Computed values

When a nanosheet of BiSb₃Te₆ is calculated with PBEsol, the lattice constant a is 4.261 Å, the lattice constant b is 7.394 Å, the mean distance to the nearest neighbour is 3.009 Å and the height between the outermost atoms is 7.410 Å. When MoRu2Al (Fm-3m) (at 3 GPa) is calculated with PBEsol, the lattice constant a is 6.033 Å, the density is 9.831 g/cm³, the mean distance to the nearest neighbour is 2.613 Å, the shortest distance from Ru to its first shell of neighbours is 2.613 Å, the longest distance from Ru to its first shell of neighbours is 2.613 Å and the change in volume is -1.088 %. When spinel CuCrTiS₄ (Imma) (biaxial ε∥ = +0.5%, (100) plane) is calculated with r²SCAN, the lattice constant a is 6.948 Å, the lattice constant b is 7.127 Å, the lattice constant c is 9.960 Å, the density is 3.928 g/cm³, the mean distance to the nearest neighbour is 2.309 Å and the shortest distance from Cu to its first shell of neighbours is 2.260 Å. In the lab, unstrained CuCrTiS4 (spinel, Fd-3m) shows a density of 3.93 g/cm³ (X-ray density). When BaNiP₂O₇ (barium nickel pyrophosphate) (P1̄) is calculated with PBE+U, the lattice constant a is 5.337 Å, the lattice constant b is 7.479 Å and the lattice constant c is 7.661 Å. We ran PBE on AlTaO₄ (aluminum tantalate) (C2/m) (-1.5% strain applied along the [010] axis) and found that its lattice constant a is 12.34 Å, its lattice constant b is 3.755 Å, its lattice constant c is 6.535 Å, its density is 6.268 g/cm³, its mean distance to the nearest neighbour is 1.873 Å and its shortest distance from Ta to its first shell of neighbours is 1.822 Å. When AlTaO4 (C2/m) is measured, a = 12.135, b = 3.776, c = 6.449 Å (database entry for the structure in Z. Anorg. Allg. Chem. 596, on the paper's own axes). When unstrained AlTaO4 (alumotantite, Pbcn) is measured, the density is 7.47 g/cm³. We ran PBE on RuB₄ (ruthenium tetraboride) (Pnnm) (+2.4% strain applied along the [100] axis) and found that its lattice constant a is 4.871 Å, its lattice constant b is 5.519 Å, its lattice constant c is 3.090 Å, its density is 5.770 g/cm³, its mean distance to the nearest neighbour is 1.811 Å and its shortest distance from B to its first shell of neighbours is 1.735 Å. We ran PBEsol on Cs₆AuCuO₂ (P6̄m2) (biaxial ε∥ = -0.5%, (0001) plane) and found that its lattice constant a is 7.694 Å, its density is 5.076 g/cm³, its mean distance to the nearest neighbour is 2.974 Å, its shortest distance from Cs to its first shell of neighbours is 2.756 Å and its longest distance from Cs to its first shell of neighbours is 2.756 Å. When demicheleite-(Br) (BiSBr) (Pnma) is calculated with PBE+D3(BJ), the lattice constant a is 8.153 Å, the lattice constant b is 4.054 Å, the lattice constant c is 9.730 Å, the density is 6.629 g/cm³, the mean distance to the nearest neighbour is 2.769 Å and the shortest distance from S to its first shell of neighbours is 2.630 Å. Measurements on BiSBr (Pnma) find a = 8.02, b = 4.01, c = 9.7 Å (diffraction, on the paper's own axes) and a density of 6.83 g/cm³ (298 K, X-ray). When WVS₄ (P3̄m1) (biaxial ε∥ = -1%, (0001) plane) is calculated with PBE+D3(BJ), the lattice constant a is 3.115 Å, the lattice constant c is 23.77 Å, the density is 6.035 g/cm³, the mean distance to the nearest neighbour is 2.366 Å, the shortest distance from S to its first shell of neighbours is 2.332 Å and the longest distance from S to its first shell of neighbours is 2.399 Å. When VHfZrNbO8 (I-4) (at 3 GPa) is calculated with r²SCAN, the lattice constant a is 4.977 Å, the lattice constant c is 10.30 Å, the density is 7.049 g/cm³, the mean distance to the nearest neighbour is 1.950 Å, the shortest distance from O to its first shell of neighbours is 1.889 Å and the longest distance from O to its first shell of neighbours is 2.260 Å. When mu-Nb6Fe7 (R-3m) (+1% biaxial strain in the (0001) plane) is calculated with PBE, the lattice constant a is 4.916 Å, the lattice constant c is 26.42 Å, the density is 8.546 g/cm³, the mean distance to the nearest neighbour is 2.559 Å, the shortest distance from Fe to its first shell of neighbours is 2.431 Å and the longest distance from Fe to its first shell of neighbours is 2.926 Å. We ran PBE on BaBPF₁₀ (P6̄2m) and found that its lattice constant a is 10.60 Å, its lattice constant c is 6.235 Å, its density is 3.028 g/cm³, its mean distance to the nearest neighbour is 1.632 Å, its shortest distance from Ba to its first shell of neighbours is 2.647 Å and its longest distance from Ba to its first shell of neighbours is 2.989 Å. When it is measured, a = 10.225, c = 6.154 Å (single crystal, 200 K, single-crystal X-ray diffraction).